Computed values

Compound; Symmetry; System; Theory; Result; experiment
Ba₂Ca(BO₃)₂; C2/m; -; r²SCAN; volume 13.8 Å³/atom; volume 13.76 Å³/atom (diffraction)
Y₉Mg₄Co; P6₃/mmc; -; r²SCAN; "largest atomic moment 0.42 μB; magnetisation 0.04 T; size of the spin polarisation at Fermi level 18 %; lead of parallel spins over the best other order 17 meV per magnetic atom"; -
ilmenite-type CuVO₃; R-3; temperature: 900, bands: hse06, doping: 19; Boltzmann transport at a constant relaxation time (r²SCAN's bands fitted to HSE06's, with spin-orbit coupling); "Seebeck coefficient with 10¹⁹ electrons per cm³ at 900 K from the bands alone -663 μV/K; conductivity mass with 10¹⁹ electrons per cm³ at 900 K 4.37 mₑ; complexity factor with 10¹⁹ electrons per cm³ at 900 K 1.6; peak power factor with electrons at 900 K for 10 fs 44.8 μW/(cm K²); peak power factor with electrons at 900 K for 10 fs along the best axis 55.4 μW/(cm K²); ratio of the best axis's peak power factor with electrons at 900 K to the worst axis's at that doping 2.4"; -
AgSbS₁₆F₆; C2/c; -; an optimally tuned hybrid with spin-orbit coupling; calculated band gap 4.85 eV; -
Mg₂Pt₃O₈; R-3m; -; r²SCAN; "density 8.29 g/cm³; energy above competing phases 27 meV/atom; cohesive energy 4.67 eV/atom"; -
BaSbTe₃; P2₁2₁2₁; -; r²SCAN+rVV10; net moment 0.00 μB/atom; -
Ba₂TiSnO₆; Fm-3m; -; r²SCAN; volume 13.4 Å³/atom; -
Ta₁₁W₅; Pm; -; r²SCAN; "width of the hyperbolic range of photon energy 0.00 eV; chroma C* 1; lightness L* 76; redness a* 0.00; yellowness b* 1; least plasma energy over polarisations 7.07 eV"; -